| formula | symmetry | theory | calculated band gap [eV] | experimental value |
|---|---|---|---|---|
| SnCaN₂ | Pna2₁ | r²SCAN | 1.80 | SnCaN2 (R-3m): band gap 2.3 eV (UV-vis diffuse reflectance) |